optB88-vdW predicts that NbCoNi [Cmcm] has a ΔH_f of -0.2 eV/atom.
GGA-PBEsol gives SrTa2Sb2O11 [Cm] an atomic volume of 15 Å3/atom.
PET-MAD-S 1.6 (machine-learned potential) predicts that SnGe4Se5 [Immm] has a minimum optical phonon frequency ω_min at the Γ point (imaginary modes negative) of -104.5 cm-1.
vdW-DF-C09 gives Mn2Rh3As (manganese rhodium arsenide) [P-3m1] an atomic volume of 14 Å3/atom.
GGA-PBEsol gives Hf7AlN2 (hafnium aluminum nitride) [Fm-3m] (on the lattice of Ti7AlN2) a Poisson's ratio (Voigt–Reuss–Hill average) of 0.329, a polycrystalline longitudinal sound velocity of 5.844 km/s, a S-wave velocity of the polycrystalline material of 2.953 km/s and a Debye temperature from elastic constants of 410.3 K.
HSE predicts that intermetallic BaCa3Ni6Cu2 [R3m] has a ΔH_f of 0.0 eV/atom.
GGA-PBEsol predicts that Ga2AlSbSe3 [Cm] (remark: doubtful: the gap is so narrow that the bands may be crossed or inverted) has a calculated direct band gap of 0.090 eV.
GGA-PBEsol predicts that PbTiAs2O8 [C2/m] (+4.5% biaxial strain in the (010) plane, other dimensions held) (remark: doubtful) has a direction-averaged hole mass m_h (harmonic mean) of 2.399 m_e.
DFT-LDA gives SnSb3 [R-3m] (+2% uniaxial strain along [11-20], other dimensions held) a density of states within about 0.2 eV of the Fermi energy of 0.325 states/eV per atom.
EAM (force field) predicts that intermetallic Ti2W5 [Fmmm] (-1.5% biaxial strain in the (001) plane) has an E_strained − E_unstrained of 11.01 meV atom⁻¹ and an avg. in-plane stress (+ = tension) of -7.404 GPa.
r²SCAN predicts that ScIrSi3 (scandium iridium silicide) [I4mm] has an atomic volume of 16 Å3/atom.
SevenNet-l3i5 (machine-learned potential) predicts that Ca2SrCuO4 (calcium strontium copper oxide) [Cmmm] has an atomic volume of 15 Å3/atom.
GGA-PBEsol predicts that A15 V3Sn (-3.6% uniaxial strain along [111]) has an atomic volume of 15 Å3/atom. When unstrained V3Sn (Pm-3n) is measured, the volume is 15.44 Å³/atom (diffraction).
GGA-PBEsol predicts that V2InN (vanadium indium nitride) [P63/mmc] has a mass density of 7.495 g cm⁻³, a mean nearest-neighbour distance of 2.215 angstrom, a unit cell dimension a of 2.990 angstrom, a c-axis length of 13.20 angstrom and an average of the 3 shortest interatomic distances from the V site of 1.994 angstrom.
GGA-PBEsol predicts that Bi2InGaC2O2 [P3m1] has a calculated direct band gap of 0.898 eV.
HSE predicts that pyrochlore bismuth stannate (-2% biaxial strain in the (110) plane) has a mass density of 8.738 g cm⁻³, a mean nearest-neighbour distance of 2.104 angstrom, a distance from bismuth to the closest atom in its first coordination shell of 2.272 angstrom, a longest Bi bond length in the first coordination shell of 2.609 angstrom and an out-of-plane strain normal to (110) of 1.853 %.